Within DFT (PBE), tetragonal SnZrS4 in I-4m2, no. 119 is found to have a calculated band gap of 0.98 eV.
When bulk SnS1.25Se0.75 (alloy, P-3m1) is measured, the optical gap is 1.71 eV (300 K, piezoreflectance). An isolated sheet of trigonal Sn4S5Se3 in P3m1, no. 156 (layer count 2) was studied in HSE06@PBE, where its calculated smallest direct gap equals 1.564 eV.